Computed values

When La2O3 (C-form, Ia-3) is measured, the optical gap is 5.6 eV (film, onset of strong absorption, UV absorption edge). At the GW (G₀W₀@PBE) level, hexagonal La2O3 (space group #164) shows a calculated smallest direct gap of 5.503 eV.
When unstrained GaP (F-43m) is measured, the smallest direct gap is 2.78 eV (E0 end point of the alloy series). According to GW (G₀W₀@PBE), GaP (-1.6% biaxial strain in the (001) plane) has a calculated smallest direct gap of 2.882 eV.
According to WC, trigonal K2Sb2Al2O7 (space group #164) has a calculated smallest direct gap of 3.570 eV.
In the lab, unstrained SiC (cubic, F-43m) shows a smallest direct gap of 6.0 eV (300 K). At the PBE0 level, 3C-SiC (space group #216) (-2.4% uniaxial strain along [110], other dimensions held) shows a calculated smallest direct gap of 6.449 eV.
Experiment gives GaSb (F-43m) a band gap of 0.7 eV (zincblende, 300 K). According to LAK, GaSb has a calculated smallest direct gap of 0.155 eV.
According to DFT (LDA), Al2AsSb (space group P-4m2) has a calculated smallest direct gap of 0.661 eV.
At the BLYP level, rock-salt LaP (space group Fm-3m) (remark: doubtful: the gap is so narrow that the bands may be crossed or inverted) shows a calculated smallest direct gap of 0.240 eV.
Experiment gives LiNbO3 (R3c) a smallest direct gap of 4.3 eV (single crystal, 298 K, direct transition). At the DFT-PBE level, hexagonal LiNbO3 (space group #173) shows a calculated smallest direct gap of 3.205 eV.
According to DFT-PBEsol, ScAlN2 (space group P-4m2) has a calculated smallest direct gap of 2.864 eV.
According to MS2, BaCd2Sb2 (space group P-3m1) (remark: doubtful: the gap is so narrow that the bands may be crossed or inverted) has a calculated smallest direct gap of 0.130 eV.
As measured, C (Fd-3m) has a smallest direct gap of 7.4 eV (diamond, 300 K). At the DFT-PBEsol level, cubic C (space group #227) shows a calculated smallest direct gap of 5.569 eV.
At the GW (G₀W₀@PBE) level, trigonal ZnSiN2 (space group #156) shows a calculated smallest direct gap of 1.995 eV.